C4H4Br2CuN8O6 (P21/c): calculated and measured properties

Volume
- calculated, r2SCAN+rVV10: 11.45 Å³/atom
- measured: 11.94 Å³/atom (298 K, diffraction)